First-principles data

compound & space group & measured & method & result \\
\hline
TaVO$_5$ & No. 9 & TaVO5 (Pnma): volume = 16.19 Å³/atom (diffraction) & r2SCAN+U & atomic volume 11.2 Å3/atom \\
TlCuThTe$_3$ & No. 62 & - & HSE06 & theoretical smallest direct gap 1.31 eV; theoretical fundamental gap including spin–orbit effects 1.25 eV; crystal density 8.06 g cm⁻³; decomposition energy ΔE$_d$ (compound minus competing phases) 46 meV/atom \\
Ag$_2$GaAlSe$_4$ & No. 82 & - & r2SCAN & ΔH$_f$ -0.64 eV per atom \\
TiFeIrAl & No. 216 & - & r2SCAN & net spin moment 0.00 μB per atom \\